Q: What does HSE give for RaBaSiO4 [Pnma]?
A: The computed Eg (direct) is 6.16 eV.

Q: What does HSE give for MnV4O5 [C2/m]?
A: The computed Eg (direct) is 2.78 eV, the mass density is 5.60 g/cc and the decomposition energy (negative if stable) is 34 meV atom⁻¹.

Q: What does HSE give for Y2Re2O7 [Fd-3m]?
A: The computed Eg (direct) is 2.39 eV.

Task: estimate the HSE result for Ge3N4 [P-3m1].
Answer: computed Eg (direct) 3.69 eV

Task: estimate the HSE result for B2S [I41/amd].
Answer: computed Eg (direct) 2.33 eV

Q: What does HSE give for CuSiO3 [Pmma]?
A: The computed Eg (direct) is 4.78 eV.
Experiment gives CuSiO3 (dehydrated dioptase, R-3) a band gap of 3.52 eV (powder, 300 K, UV-VIS reflectance).

Q: What does HSE give for AlB4O7(OH) [Pmmn]?
A: The computed Eg (direct) is 7.35 eV.

Task: estimate the HSE result for carbon monoxide [Pnma].
Answer: computed Eg (direct) 7.48 eV

Q: What does PBE0 give for CsCuF4 [I4/mcm]?
A: The computed Eg (direct) is 5.06 eV, the mass density is 3.63 g/cc and the decomposition energy (negative if stable) is -3 meV atom⁻¹.

Q: What does HSE give for Cs4SnGe8 [Cm]?
A: The computed Eg (direct) is 2.27 eV and the bandgap calculated with spin–orbit coupling (SOC) is 2.13 eV.

Q: What does r²SCAN+D4 give for bismuth selenide [C2/m]?
A: The computed Eg (direct) is 1.17 eV.
Experiment gives Bi2Se3 (tetradymite, R-3m) a band gap of 0.27 eV (298 K).

Q: What does r²SCAN give for Sr2MgIn2N4 [C2/m]?
A: The computed Eg (direct) is 0.49 eV.

Q: What does r²SCAN+rVV10 give for SiTeO5 [P21]?
A: The computed Eg (direct) is 2.12 eV.

Task: estimate the r²SCAN result for Al2WN4 [Cc].
Answer: computed Eg (direct) 2.53 eV

Q: What does r²SCANh give for FeV2O4 [I41/amd]?
A: The computed Eg (direct) is 1.24 eV, the mass density is 4.93 g/cc and the decomposition energy (negative if stable) is -20 meV atom⁻¹.
Measurements on FeV2O4 (spinel, Fd-3m) find a density of 4.89 g/cm³ (X-ray density).

Task: estimate the HSE result for Fr6Te2S [Pnma].
Answer: computed Eg (direct) 2.22 eV

Q: What does r²SCAN give for YAuF6 [C2]?
A: The computed Eg (direct) is 2.70 eV.

Task: estimate the HSE result for Cu3AsO4 [I-42m].
Answer: computed Eg (direct) 0.53 eV

Q: What does HSE give for LaFe3O6 [Iba2]?
A: The computed Eg (direct) is 3.21 eV.

Task: estimate the r²SCAN result for Sr2AgF7 [P-1].
Answer: computed Eg (direct) 1.33 eV

Task: estimate the r²SCAN result for Ba2Ir2S5 [P21/m].
Answer: computed Eg (direct) 1.45 eV

Q: What does r²SCAN+U give for LuCuO3 [P21212]?
A: The computed Eg (direct) is 0.39 eV.

Q: What does r²SCAN give for ZnPtO2 [P42/m]?
A: The computed Eg (direct) is 1.87 eV.

Q: What does r²SCAN+U give for VOF [Cmmm]?
A: The computed Eg (direct) is 0.77 eV.

Task: estimate the HSE result for CsRbAu2 [I41/acd].
Answer: computed Eg (direct) 1.07 eV and bandgap calculated with spin–orbit coupling (SOC) 0.97 eV

Q: What does HSE give for bismuth telluride [Immm]?
A: The computed Eg (direct) is 0.24 eV.
As measured, Bi2Te3 (R-3m) has a smallest direct gap of 0.18 eV.

Q: What does HSE give for LiTiSCl3 [P-31m]?
A: The computed Eg (direct) is 1.31 eV.

Q: What does r²SCAN give for ZnMo2O5 [Cm]?
A: The computed Eg (direct) is 0.62 eV.

Task: estimate the HSE result for K3TiTe3 [Cmce].
Answer: computed Eg (direct) 2.23 eV

Q: What does HSE give for MgMn3O4 [P-43m]?
A: The computed Eg (direct) is 2.32 eV, the mass density is 4.10 g/cc and the decomposition energy (negative if stable) is 38 meV atom⁻¹.

Task: estimate the r²SCAN+U result for Ca4NiO5 [Pmmn].
Answer: computed Eg (direct) 3.41 eV

Task: estimate the HSE result for SrFe2S4 [I422].
Answer: computed Eg (direct) 2.71 eV